Calculated properties

formula; symmetry; system; theory; remark; result; lab value
Mg3NF3; Pm-3m, No. 221; -; PBEsol; without LO-TO splitting; highest-frequency Γ mode without LO–TO splitting 586 cm⁻¹; -
zinc-blende GaAs; F-43m; at 8 GPa; Tersoff (force field); -; average volume per atom 21 A^3/atom; GaAs (F-43m) at ambient pressure: volume 22.59 Å³/atom (diffraction)